Simulation summary

| crystal | symmetry | case | theory | remark | result | measured |
|---|---|---|---|---|---|---|
| 1T-SnSe2 | P-3m1 | +2.25% uniaxial strain along [1-100] | HSE06+D3(BJ) | - | calculated smallest valence-to-conduction band gap at the same k-point 1.681 eV | unstrained SnSe2 (P-3m1): smallest direct gap 1.62 eV (optical measurement) |
| NaNbF6 | Fm-3m | at the lattice parameters of InNbF6 | evGW0@PBEsol | - | calculated smallest valence-to-conduction band gap at the same k-point 11.58 eV | - |
| Ba2Sc2O5 | C2/m | - | LMBJ | - | calculated smallest valence-to-conduction band gap at the same k-point 5.410 eV | - |
| SrBi2SnO6 | R3 | at 4 GPa | HSE06 hybrid DFT | - | calculated smallest valence-to-conduction band gap at the same k-point 4.114 eV | - |
| pyroxene-type BiGaO3 | - | [001] axis strained by +2.4%, remaining dimensions unchanged | r2SCAN meta-GGA | - | calculated smallest valence-to-conduction band gap at the same k-point 2.458 eV | - |
| Li3Sr3P2Sb | P-62m | - | DFT (PBEsol) | - | calculated smallest valence-to-conduction band gap at the same k-point 0.938 eV | - |
| Al4P3Sb | Amm2 | - | HSE06 hybrid DFT | - | calculated smallest valence-to-conduction band gap at the same k-point 1.148 eV | - |
| LiCo2GaO4 | I-42m | - | HSE06 hybrid DFT | - | calculated smallest valence-to-conduction band gap at the same k-point 3.247 eV; maximum site-projected spin moment 2.560 μB | - |
| K3Sr3P2Sb | P-62m | - | GW (G0W0 from HSE06) | - | calculated smallest valence-to-conduction band gap at the same k-point 1.272 eV | - |
| LaIrH6 | R-3m | - | DFT (PBEsol) | - | calculated smallest valence-to-conduction band gap at the same k-point 2.681 eV | - |
| K6Au4BrCl | I4/mmm | - | HSE06 hybrid DFT | - | calculated smallest valence-to-conduction band gap at the same k-point 0.943 eV; harmonic mean of the directional hole effective masses 0.240 m_e; VRH shear modulus G 8.40 GPa; Hill Young's modulus E_H 21.30 GPa; elastic stiffness constant C11 25.83 GPa; elastic stiffness constant C12 11.34 GPa | - |
| GaP | - | - | r2SCAN50 | - | calculated smallest valence-to-conduction band gap at the same k-point 5.371 eV | smallest direct gap 2.77 eV (298 K, spectroscopic ellipsometry) |
| B3 MgTe | - | +2.4% uniaxial strain parallel to [110] | vdW-DF | - | calculated smallest valence-to-conduction band gap at the same k-point 2.416 eV | unstrained MgTe (F-43m): band gap 3.6 eV |
| HgTe | F-43m | at a pressure of 4 GPa | r2SCANh | - | calculated smallest valence-to-conduction band gap at the same k-point 0.204 eV | HgTe (F-43m) at ambient pressure: band gap 0.0 eV (300 K) |
| Ca2V2O7 | P-1 | +3% uniaxial strain parallel to [010] | r2SCAN meta-GGA | - | calculated smallest valence-to-conduction band gap at the same k-point 3.233 eV | unstrained Ca2V2O7 (P-1): band gap 2.67 eV (powder, UV-visible absorption edge) |
| B4AsSb3 | R3m | - | TPSS | - | calculated smallest valence-to-conduction band gap at the same k-point 0.891 eV | - |
| InS | R3m | - | r2SCAN+D3(BJ) | - | calculated smallest valence-to-conduction band gap at the same k-point 1.240 eV | InS (Pnnm): smallest direct gap 2.44 eV (single crystal, 300 K, optical measurements) |
| NbCoSi | F-43m | - | r2SCAN50 | - | calculated smallest valence-to-conduction band gap at the same k-point 3.905 eV | - |
| Bi2S2Te | C2/m | - | rVV10 | doubtful: it relaxed to a cell whose proportions differ from the given one's by over 8% | calculated smallest valence-to-conduction band gap at the same k-point 0.934 eV | - |
| MgZn4STe4 | I-4 | - | HSE06 hybrid DFT | - | calculated smallest valence-to-conduction band gap at the same k-point 2.430 eV | - |
| Mg2SeTe | R-3m | biaxially strained by -2.4% in the (0001) plane | HSEsol | - | calculated smallest valence-to-conduction band gap at the same k-point 2.016 eV | - |
| Ca2BeN2 | I4/mmm | - | DD-RSH-CAM | - | calculated smallest valence-to-conduction band gap at the same k-point 2.599 eV | - |
| Ga3AlPAs3 | P3m1 | biaxially strained by +1% in the (0001) plane | PBE0 | - | calculated smallest valence-to-conduction band gap at the same k-point 2.172 eV | - |
| RhAl3S6 | R-3 | +1.6% uniaxial strain parallel to [0001] | DD-RSH-CAM | - | calculated smallest valence-to-conduction band gap at the same k-point 2.296 eV | - |
| Ta2O5 | Pmmn | -3% biaxial strain in the (001) plane, other dimensions held | r2SCAN+SOC | - | calculated smallest valence-to-conduction band gap at the same k-point 3.718 eV | unstrained Ta2O5 (Amm2): band gap 4.0 eV (powder, diffuse reflectance) |
| KBiTe2 | R-3m | - | DFT-LDA | - | calculated smallest valence-to-conduction band gap at the same k-point 1.170 eV | - |
| AgTlSSe | I212121 | - | HSE06 hybrid DFT | - | calculated smallest valence-to-conduction band gap at the same k-point 0.198 eV | - |
| InAl3P3As | Amm2 | at a pressure of 2 GPa | HSE06 hybrid DFT | - | calculated smallest valence-to-conduction band gap at the same k-point 1.751 eV | - |
| K2Ca2PAs | P4mm | - | HSE06 hybrid DFT | - | calculated smallest valence-to-conduction band gap at the same k-point 2.493 eV | - |
| In3AlAs4 | P3m1 | biaxially strained by -0.75% in the (0001) plane | DFT (PBEsol) | doubtful: the gap is so narrow that the bands may be crossed or inverted | calculated smallest valence-to-conduction band gap at the same k-point 0.062 eV | - |
| InAl2P2Sb | I-4m2 | at a pressure of 8 GPa | DFT-LDA | - | calculated smallest valence-to-conduction band gap at the same k-point 0.930 eV | - |
| TiSnPtS6 | P3m1 | - | HSE06+D3(BJ) | - | calculated smallest valence-to-conduction band gap at the same k-point 1.018 eV | - |